DFT results

According to HSE06, neutral As on the P site (As_P) in AsP3 [R3, #146] (supercell size: 36 atoms) has a theoretical widest gap near the Fermi level of 1.742 eV and a theoretical gap between filled and empty levels of 1.742 eV.
At the PBEsol+D3 level, the sodium strontium lanthanum fluoride NaSrLaF6 [P3, #143] shows a theoretical widest gap near the Fermi level of 6.663 eV and a theoretical gap between filled and empty levels of 6.663 eV.
According to HSE06, Te substituting for Si (site 2 of 2) in α-Si3N4 [P31c] (1 in 12) has a theoretical widest gap near the Fermi level of 3.102 eV and a theoretical gap between filled and empty levels of 3.102 eV. Experimentally, undoped Si3N4 (P31c) has an optical gap of 5.6 eV (powder, diffuse reflectance edge).
At the HISS level, a substitutional Hf impurity at the Ti site (Hf_Ti) (site 1 of 2) in hexagonal BaTiO3 [P6_3/mmc, #194] (1 in every 6 substituted) shows a theoretical widest gap near the Fermi level of 4.172 eV and a theoretical gap between filled and empty levels of 4.172 eV. Experimentally, BaTiO3 (P4mm) has a band gap of 3.3 eV (n-type).
At the HSE06 level, the gallium lead aluminum nitride Ga13Pb2Al10N25 [P1, #1] (pair in the close arrangement) shows a theoretical widest gap near the Fermi level of 2.072 eV, a theoretical gap between filled and empty levels of 1.265 eV and an interaction energy of the pair (negative for attraction) of -0.363 eV.
At the HSE06 level, a substitutional Sc impurity at the Ta site (Sc_Ta) in tantalum oxide TaO2 [I4_1/a, #88] (1 in every 8 substituted) shows a theoretical widest gap near the Fermi level of 2.677 eV and a theoretical gap between filled and empty levels of 0.000 eV. Experimentally, TaO2 (P42/mnm) has a band gap of 0.3 eV (film, spectroscopic ellipsometry).
At the TASK level, the sodium aluminum hydride NaAlH4 [I4_1/a, #88] shows a theoretical widest gap near the Fermi level of 6.798 eV and a theoretical gap between filled and empty levels of 6.798 eV.
At the PBEsol0 level, a neutral S vacancy (site 2 of 4) in InGa7Se4S4 [Pm] (32-atom cell) shows a theoretical widest gap near the Fermi level of 1.438 eV and a theoretical gap between filled and empty levels of 1.438 eV.
At the HSE06 level, Li2SnI4 [P-1] shows a theoretical widest gap near the Fermi level of 2.509 eV and a theoretical gap between filled and empty levels of 2.509 eV.
At the HSE06 level, the strontium vanadium oxide SrV3O7 [Pmmn, #59] shows a theoretical widest gap near the Fermi level of 3.643 eV, a theoretical gap between filled and empty levels of 3.643 eV and a largest spin moment on one atom of 0.773 μB.
According to r2SCAN+rVV10, a neutral W-on-Mo antisite (site 1 of 2) in WMo3Se8 [Imm2] (24-atom cell) has a theoretical widest gap near the Fermi level of 1.017 eV and a theoretical gap between filled and empty levels of 1.017 eV.
At the HSEsol level, the sodium lithium zinc oxide NaLiZnO2 [P3m1, #156] shows a theoretical widest gap near the Fermi level of 3.330 eV and a theoretical gap between filled and empty levels of 3.330 eV.